When a 2D slab of GeS₄Se₄Sn₃ is calculated with r2SCAN (remark: doubtful), the electron affinity (EA) is 5.61 eV.

When the (10-10) surface of wurtzite CdTe [P63mc] (4.0 Å film) is calculated with PBE, the mean nearest-neighbour distance is 2.798 Å, the film thickness (nucleus to nucleus) is 2.093 Å and the minimum distance between any two atoms is 2.798 Å.

We ran PBE+D3(BJ) on a 2D slab of rhombohedral ordered AlTe₀.₅Se₀.₅ [R3m] (1 layer) (remark: doubtful) and found that its electron affinity (EA) is 3.77 eV.

When the (101) surface of tetragonal TlSe [I4/mcm] (8.1 Å film) is calculated with r2SCAN, the computed E_g^dir is 1.336 eV. Measurements on bulk TlSe (I4/mcm) find a smallest direct gap of 0.99 eV (in the basal plane, polarised optical measurement).

We ran LDA on a (001)-oriented rocksalt NZr surface [Fm-3m] (13.8 Å film) and found that its vacuum work function is 2.71 eV. In experiments on NZr (Fm-3m), the work function is 3.9 eV.

When cubic Ir₃Ni [Pm-3m] is calculated with PBEsol, the incompressibility is 339 GPa.

We ran TPSS on monoclinic ordered SnS₁.₅Se₀.₅ [C2/m] (remark: doubtful: it includes the strain energy of another functional's geometry) and found that its E_f is -0.41 eV/atom.

We ran PBE0@PBE on orthorhombic N₂OSi₂ [Cmc2₁] and found that its computed energy gap is 7.26 eV.

When the (010) surface of Ta3N5 [Cmcm] (10.2 Å film) is calculated with PBEsol, the E_surf is 1.63 J/m^2.

When the (010) surface of TiTaAl4 [Amm2] (3.9 Å film) is calculated with PET-OMat-S (machine-learned potential), the E_surf is 1.75 J/m^2.

When Sn2SSe [Pmn21] is calculated with HSE06@PBE, the computed E_g^dir is 1.144 eV.

We ran PBE on the (100) surface of TiNbO4 [Cmmm] (6.7 Å film) and found that its D(E) averaged from about 0.2 eV below to about 0.2 eV above E_F is 0.486 states/eV per atom.